Calculated properties

Q: What does rSCAN give for ordered WSe0.25Te1.75 (#156)?
A: The electron effective mass is 0.48 m_e.

Q: What does LAK give for NiAs-type titanium monosulfide?
A: The volume is 15 Å³/atom.
Measurements on it find a volume of 15.18 Å³/atom (diffraction).

Task: estimate the optB88-vdW result for La1 S2 Sc5 Se3 Si1 (#8).
Answer: density of states within about 0.4 eV of the Fermi level 0.495 states/eV per atom

Q: What does BLYP give for β-tridymite silica (#194) (sheared by +1.2% between the [1-100] and [0001] axes) (remark: doubtful)?
A: The hole mass (harmonic mean over directions) is 1.499 m_e.

Task: estimate the PET-OMAD-S (machine-learned potential) result for Zr4TiC4 (I4/m).
Answer: formation energy -0.9 eV/atom

Q: What does r²SCAN+rVV10 give for La2CoPtGa4Al8 (I4/mmm)?
A: The calculated band gap is 0.0 eV.

Task: estimate the HSE06 hybrid DFT result for Fe2 Mn1 Pd1 (#225) (remark: doubtful: the cells may be in different spin or electronic states, so their differences needn't come from the stated change; without LO-TO splitting).
Answer: highest zone-center phonon 226 cm-1

Task: estimate the r2SCAN meta-GGA result for Bi1 Hg1 Na1 Sr1 (#216) (-4.5% biaxial (001) strain at constant perpendicular cell length) (remark: doubtful).
Answer: hole mass (harmonic mean over directions) 0.243 m_e

Q: What does DFT (PBEsol) give for Ag2 Mn3 Rh1 (#6)?
A: The formation energy is 0.2 eV/atom.

Task: estimate the HSE03 result for Ba2Ga3Al4Ge (P-4m2) (+4.5% biaxial strain in the (001) plane).
Answer: density of states within about 0.2 eV of the Fermi level 0.280 states/eV per atom and mean in-plane stress, positive in tension 3.906 GPa

Q: What does HSE06 hybrid DFT give for EuCa6 (R-3) (+2.4% biaxial strain in the (0001) plane)?
A: The calculated band gap is 0.0 eV.

Task: estimate the SCAN result for wurtzite-derived Mg2PN3 ((100)-plane biaxial strain: +1.2%).
Answer: electron effective mass 0.39 m_e